PtS (space group P42/m) | DFT (PBEsol) | volume: 16.8 Å³ per atom [observed: PtS (P42/mmc): volume = 18.36 Å³/atom (diffraction)]